Calculated properties

K2FeGeTe4 [I-42m], -0.5% uniaxial strain along [001] | mTASK | largest spin moment on one atom: 3.629 μB
AgCuF6 [P312, trigonal] | HISS | largest spin moment on one atom: 1.328 μB
NiSc2S4 [C2/m, monoclinic] | HSE (remark: not the ground state) | largest spin moment on one atom: 1.595 μB
Cu2NiSiSe4 [Fmm2, orthorhombic] | HSE | largest spin moment on one atom: 1.425 μB
Ba2LaFeO6 [Fm-3m, cubic], in the unit cell of Ba2ScFeO6 | LAK | largest spin moment on one atom: 2.688 μB
Mn2CoAl [F-43m, cubic], under uniaxial strain of +1% in the [001] direction | HLE17 | largest spin moment on one atom: 3.757 μB
Cs2SrMnI2Br4 [I4/mmm, tetragonal] | TASK | largest spin moment on one atom: 4.552 μB
Cu2SiO4 [I-42d, tetragonal], +0.8% (001) biaxial strain | HSE03 | largest spin moment on one atom: 0.803 μB | energy relative to the unstrained cell: 0.815 meV/atom | mean in-plane stress, positive in tension: 1.487 GPa
AcCuSeO6 [P312, trigonal] | AM05+U | largest spin moment on one atom: 0.882 μB
Fr2MoCuI6 [Fm-3m, cubic], at p = 1.5 GPa | PBEsol+U (remark: not the ground state) | largest spin moment on one atom: 2.348 μB
MoVTe4 [P-6m2, hexagonal] | PBEsol+SOC | largest spin moment on one atom: 0.910 μB | largest orbital moment on one atom, in size: 0.035 μB
Zr2TiFe3 [R-3m, rhombohedral] | DFT-LDA (remark: doubtful: the result may owe much to the strain of another method's geometry) | largest spin moment on one atom: 1.381 μB
CaMgVI6 [P312, trigonal], +2% (0001) biaxial strain, out-of-plane dimension fixed | HSE06+D3 | largest spin moment on one atom: 2.683 μB | energy relative to the unstrained cell: 4.807 meV/atom | mean in-plane stress, positive in tension: 0.959 GPa
Ba2TiMnO6 [Fm-3m, cubic] | HSE (remark: not the ground state) | largest spin moment on one atom: 2.759 μB
Fr2MnI5Cl [I4mm] | MGGAC | largest spin moment on one atom: 3.679 μB
ScSbNi2O6 [R3, rhombohedral], -1.5% (11-20) biaxial strain, out-of-plane dimension fixed | r²SCAN (remark: not the ground state) | largest spin moment on one atom: 1.669 μB | energy relative to the unstrained cell: 6.822 meV/atom | mean in-plane stress, positive in tension: -6.966 GPa; vs measured: unstrained ScSbNi2O6 (R3): ordered moment 1.72 μB (for Ni, 4 K, neutron powder diffraction)